Formula & Space group & Case & Functional & Calculated smallest direct gap [eV] & measured \\
\hline
rhombohedral InAlP₂ & R3m, rhombohedral & [112̄0] axis strained by +2.4%, remaining dimensions unchanged & HSE03 & 1.906 & In0.5Al0.5P (zincblende random alloy, F-43m): smallest direct gap 2.6 eV (film, low-temperature optical absorption) \\